Calculated properties

compound  space group  functional  remark  result  experiment
Cs3In5Ga4  I-4m2  HSE06  -  computed min. direct gap 0.66 eV  -
rhombohedral PbLiCl3  R3c  HSE06  -  computed min. direct gap 5.10 eV  -
orthorhombic AlCsBr4  Pnma  HSE06  -  computed min. direct gap 5.63 eV  -
rhombohedral Ca2GeI6  R-3  HSE06  -  computed min. direct gap 4.08 eV  -
Zn4SeS3  P-43m  HSE06  -  computed min. direct gap 3.03 eV  -
monoclinic ordered Ba0.5Sr0.5TiO3  Cm  HSE06  -  computed min. direct gap 3.97 eV  Ba0.5Sr0.5TiO3 (alloy, Pm-3m): smallest direct gap 3.96 eV (film, optical transmittance)
monoclinic AgI2  P21/c  HSE06  -  computed min. direct gap 1.98 eV  -
orthorhombic BiSeI  Pnma  HSE06  -  computed min. direct gap 2.21 eV  BiSeI (Pnma): smallest direct gap 1.39 eV (film, room-temperature photoluminescence peak)
InGaTe2  R3m  HSE06+D3  -  computed min. direct gap 0.87 eV; density 5.86 g/cm3; ΔE vs. competing phases 24 meV/atom  -
hexagonal AuYO2  P63/mmc  HSE06  -  computed min. direct gap 3.65 eV; computed band gap with SOC 3.36 eV  -
tetragonal InBF4  I41/amd  HSE06  -  computed min. direct gap 5.47 eV  -
tetragonal Bi2PdRuTh2  P-4m2  HSE06  -  computed min. direct gap 0.87 eV  -
tetragonal CuAgBaGeSe4  I-4  HSE06  -  computed min. direct gap 1.59 eV  -
tetragonal ordered Hg0.5Zn0.5Se  I-42d  HSE06  -  computed min. direct gap 1.00 eV  -
orthorhombic KHF2  Pnnm  HSE06  -  computed min. direct gap 8.98 eV  -
HgO  C2/c  HSE06  -  computed min. direct gap 2.50 eV  -
Zn3Al2Sb2Te3  P1  HSE06  -  computed min. direct gap 2.10 eV  -
rhombohedral Ti2LaNaO6  R32  HSE06  -  computed min. direct gap 3.71 eV  -
scheelite-type PbWO4  I41/a  HSE06  -  computed min. direct gap 4.55 eV  band gap 3.9 eV (scheelite)
hexagonal CuDy3GeSe7  P63  HSE06  4f levels left out  computed min. direct gap 2.04 eV  -
InGaO3  R-3  HSE06  -  computed min. direct gap 3.62 eV; density 6.97 g/cm3; ΔE vs. competing phases 50 meV/atom  InGaO3 (β-Ga2O3 type, C2/m): band gap 3.3 eV (approximate)
LiTlTe2  I-42d  HSE06  -  computed min. direct gap 1.43 eV  -
triclinic Bi4O7  P-1  HSE06  -  computed min. direct gap 2.29 eV; computed band gap with SOC 2.13 eV  band gap 1.89 eV (optical gap quoted from earlier work), band gap 1.82 eV (powder, UV-vis diffuse reflectance)
Cu2O2S  I-4  r2SCAN+D4  -  computed min. direct gap 1.44 eV  -
rhombohedral InSiS  R-3m  HSE06  -  computed min. direct gap 1.93 eV; density 3.72 g/cm3; ΔE vs. competing phases 27 meV/atom  -
monoclinic Bi3Sn2Cs4As  Cm  HSE06  -  computed min. direct gap 1.16 eV  -
rhombohedral CdLaTlSe3  R3m  HSE06  -  computed min. direct gap 1.91 eV  -
orthorhombic Bi3CsSe5  Pnma  HSE06  -  computed min. direct gap 1.66 eV  -
orthorhombic MgCaGe  Pnma  HSE06  -  computed min. direct gap 0.38 eV  -
monoclinic LiBr3·2H2O  P2/m  HSE06  -  computed min. direct gap 2.98 eV  -
willemite-II Si3N4  -  HSE06  -  computed min. direct gap 5.71 eV  Si3N4 (cubic spinel, Fd-3m): band gap 4.8 eV (powder, soft X-ray absorption and emission spectroscopy)
K2CeF6  P-62m  HSE06  -  computed min. direct gap 4.44 eV  -